Calculations on Rb2SiH6 (space group Fm-3m) with OFR2 yield a formation energy per atom of -0.24 eV per atom.
With LC-ωPBE, we obtain for Cd2 Hg2 Se5 Zn1 (space group Cm) (biaxial ε$_∥$ = +0.75%, (001) plane) a calculated band-gap energy of 5.36 eV.
Calculations on arsenic dioxide (space group Im-3m) with r2SCAN+D3(BJ) (remark: doubtful) yield a mean atomic volume of 11.2 Å^3/atom. In experiments on AsO2 (Pnma), the volume is 13.63 Å³/atom (diffraction).
With HISS, we obtain for Hf2Cr3Mn (space group R-3m) a density of states within about 0.2 eV of the Fermi energy of 0.354 states/eV per atom.
Calculations on Nb1 Se2 Sn1 (space group P-6m2) with LAK yield a calculated band-gap energy of 0.00 eV.
With PBEsol, we obtain for cupric oxide (space group P4$_2$/mmc) (cell parameters taken from AgO) a lowest zone-center optical phonon frequency (negative if imaginary) of 121.5 cm-1.
With r2SCAN, we obtain for N4 Nb2 V1 Zr1 (space group P3m1) a density of states within about 0.2 eV of the Fermi energy of 0.261 states/eV per atom.
With r2SCAN+rVV10, we obtain for As1 Co1 Pd1 (space group F-43m) (remark: doubtful: a missing or small moment may come from starting with too little spin, or none) a mean atomic volume of 14.6 Å^3/atom.
Calculations on Al1 N4 Sc3 (space group Pm-3m) with PET-OMAD-S (machine-learned potential) yield a mean atomic volume of 10.6 Å^3/atom.
With PBEsol, we obtain for Zn3S2Se (space group P63mc) a lowest zone-center optical phonon frequency (negative if imaginary) of 35.44 cm-1, a κ$_l$,avg (300 K) of 17.58 W/m·K, a lattice thermal conductivity κ$_⊥$ (normal to c) at 300 K of 19.03 W/m·K, a κ$_L$,c(300 K) of 14.69 W/m·K and an average lattice thermal conductivity of the isotopically pure crystal at 300 K of 18.50 W/m·K.
Calculations on Al1 As1 Ga1 Sb1 (space group R3m) (biaxial ε$_∥$ = -3%, (0001) plane) with PET-OMat-S (machine-learned potential) yield a strain energy per atom of 18.27 meV atom⁻¹ and a mean in-plane stress (negative in compression) of -3.733 GPa.
With LAK, we obtain for Ni1 Pt1 Ru2 (space group Cmmm) (+2.4% biaxial (100) strain at constant perpendicular cell length) a calculated band-gap energy of 0.00 eV.
With r2SCAN, we obtain for zircon-type lutetium orthovanadate (space group I4$_1$/amd) (+1% strain applied along the [110] axis) a lattice constant a of 7.027 Å, a unit cell dimension c of 6.210 Å, a density of 6.282 g/cc, an average distance from each atom to its closest neighbor of 1.796 Å, a minimum distance from O to its nearest neighbors of 1.706 Å and a largest O–ligand distance in the first coordination shell of 1.706 Å. Experiment gives unstrained LuVO4 (zircon type, I41/amd) a density of 6.23 g/cm³. Experiment gives unstrained LuVO4 (zircon, I41/amd) a = 7.023, c = 6.231 Å (298 K, powder XRD Rietveld).
With PET-MAD-S 1.6 (machine-learned potential), we obtain for Mo1 V2 (space group P-3m1) a formation energy per atom of -0.14 eV per atom.
Calculations on Fe3Ge (space group Pm-3m) (-1% uniaxial strain along [111]) with HSE06 yield a lowest zone-center optical phonon frequency (negative if imaginary) of 194.7 cm-1.
With HSE06, we obtain for gallium tantalate (space group Cmmm) a lattice constant a of 6.471 Å, a b-axis length of 6.694 Å, a unit cell dimension c of 3.024 Å, a density of 7.979 g/cc, an average distance from each atom to its closest neighbor of 1.975 Å and a minimum distance from O to its nearest neighbors of 1.969 Å.
Calculations on LaAg2HgSi (space group I4mm) with HSE06 yield a mean atomic volume of 22.2 Å^3/atom.
With HSE06, we obtain for CrB-type yttrium monosilicide a density of states within about 0.2 eV of the Fermi energy of 0.403 states/eV per atom and a mean carrier speed at the Fermi energy of 5.513 10⁵ m/s.
Calculations on Al8 N1 P7 (space group P-4m2) with MS1 yield an effective mass of electrons of 0.30 mₑ.
With HSE06, we obtain for Ga3 N5 Y2 (space group Imm2) an effective mass of electrons of 0.81 mₑ.
With r2SCAN, we obtain for Al1 Zn3 (space group C2/m) (biaxial ε$_∥$ = -1%, (010) plane) (remark: doubtful: the k-mesh, or the interpolation on it, may be too coarse) a strain energy per atom of 1.304 meV atom⁻¹ and a mean in-plane stress (negative in compression) of -1.196 GPa.
Calculations on Li2InGaTe4 (space group I-4) with r2SCAN (remark: without LO-TO splitting) yield a top zone-centre optical mode of 322 cm-1.
With PBEsol, we obtain for Ge1 La2 Mo1 O8 (space group I-4) (+2.4% biaxial (001) strain at constant perpendicular cell length) (remark: without LO-TO splitting) a top zone-centre optical mode of 862 cm-1.
Calculations on Bi1 Rb1 S1 Te1 (space group R3m) (cell parameters taken from CsBiSTe) with r2SCAN yield a calculated minimum direct band gap of 1.675 eV.